Benchmark for C5H4N4O (P21/c)

### Volume
| source | value | notes |
|---|---|---|
| r2SCAN+rVV10 | 9.45 Å³/atom | calculated |
| experiment | 9.87 Å³/atom | 123 K, diffraction |
| experiment | 10.12 Å³/atom | 292 K, diffraction |